ordered Ge0.2Si0.8O2 in F222, neutral oxygen vacancy defect (site 1 of 3), 30 atoms per supercell, pure elements as reference | MACE-MPA-0 (machine-learned potential) | E_f 5.1 eV
RbKAuP (rubidium potassium gold phosphide) in P2_1/m, lead at the gold position, 1/8 substitution | HSE06 (remark: doubtful) | calculated largest energy gap near the Fermi level 0.570 eV
Sr2InAu3Sn4 in P-4m2 | r2SCAN | D(E) averaged from about 0.4 eV below to about 0.4 eV above EF 0.269 states/eV per atom
KAg3CdC6N6 in P312, neutral nitrogen vacancy defect, 34 atoms per supercell, pure elements as reference | SevenNet-l3i5 (machine-learned potential) | E_f 5.1 eV
Al4B4N7P in Pm | PET-MAD-S 1.6 (machine-learned potential) | bulk modulus K 216 GPa
Ag-Zn-Ga compound Ag6ZnGa5 in C2/m | r2SCAN | formation energy from the elements 0.0 eV atom⁻¹
Sr4Ti3O10 in I4/mmm, In substituting for Sr (9-fold site), 12.5% In | PBEsol | calculated largest energy gap near the Fermi level 2.161 eV | calculated energy gap between occupied and unoccupied states 0.000 eV [experiment: Sr4Ti3O10 (I4/mmm): band gap = 3.39 eV (film, 49.3 nm, in the basal plane, ellipsometry and reflectivity)]
U-Au-Al compound UAu2Al2 in Cmme, (110) facet, 4.3 Å thick layer | HSE03 (remark: not the ground state) | calculated energy band gap 0.0 eV
pyroxene-type BiGaO3 (001) surface, 14.9 Å thick layer | vdW-DF | ionization potential (IP) 4.8 eV
Zr-In compound Zr5In in Cmmm, (100) facet, 8.8 Å thick layer | r2SCAN | mean nearest-neighbour distance 3.042 angstrom | vertical distance between the film's topmost and bottommost nuclei 6.928 angstrom | separation of the closest pair of atoms 3.017 angstrom
Ac2SiBr2 in P-3m1, 2D slab, 3L | HISS | calculated minimum direct band gap 1.023 eV
MgAg2SiTe2S2 in C2 | r²SCAN+D4 | electron band mass 0.20 m_0
Hf2PtS6 (hafnium platinum sulfide) in P-3m1, phosphorus at the sulfur position (site 3 of 3), 1/24 substitution | r²SCAN+D3(BJ) | a-axis length 3.598 angstrom | c-axis lattice parameter 16.68 angstrom | average distance from the dopant site to its 3 nearest neighbors 2.540 angstrom | volumetric strain based on volume per atom -1.625 %
In2GaAsSb2 (100) surface in I-4m2, 4.4 Å thick layer | PBEsol | γ_surf 0.4 J m-2
RbGeVCl6 in P312 | r2SCAN (remark: without LO-TO splitting) | highest-frequency Γ mode without LO–TO splitting 305 cm⁻¹
Sc3SnO (scandium tin oxide) in C2/m, titanium at the tin position, 1/6 substitution | PBEsol | energy of substitution 1.5 eV
ordered Ge0.5625Si0.4375 in R3m, neutral germanium vacancy defect (site 5 of 9), Ge-rich case, periodic cell with 48 atoms | r2SCAN (remark: doubtful) | E_f 2.7 eV
Fe2Ge3 (iron germanide) in P-4c2, neutral carbon in an interstitial position, Ge-rich case, periodic cell with 40 atoms | r2SCAN (remark: doubtful) | E_f 2.7 eV
La2Pd2SiAs (11-20) surface in P-6m2, 4.3 Å thick layer | r2SCAN | γ_surf 1.2 J m-2
Hf4ZrS5Se5 in P3m1, Te substituting for S (site 2 of 5), 1 in 15 | r²SCAN+D3(BJ) | energy of substitution 1.4 eV
VPt4S3Se7 in Cm | r²SCAN+D3(BJ) | D(E) averaged from about 0.4 eV below to about 0.4 eV above EF 0.269 states/eV per atom | DOS spin polarization near EF 43.39 % | maximum spin magnetic moment on a single atom 1.680 μB
RbGaBr6 (rubidium gallium bromide) in P1 | PBEsol | G_VRH 2.36 GPa | Young's modulus E in the Hill approximation 6.18 GPa | VRH Poisson's ratio 0.309
FrRbK2Cl4 (francium rubidium potassium chloride) in P2/m | r2SCAN | a-axis length 8.052 angstrom | unit-cell parameter b 4.630 angstrom | c-axis lattice parameter 8.135 angstrom | ρ 3.063 g/cm³ | mean nearest-neighbour distance 3.220 angstrom | β (conventional cell) 109.2 °
Ni5As (nickel arsenide) in C2/m | r²SCAN+rVV10 | formation energy from the elements -0.1 eV atom⁻¹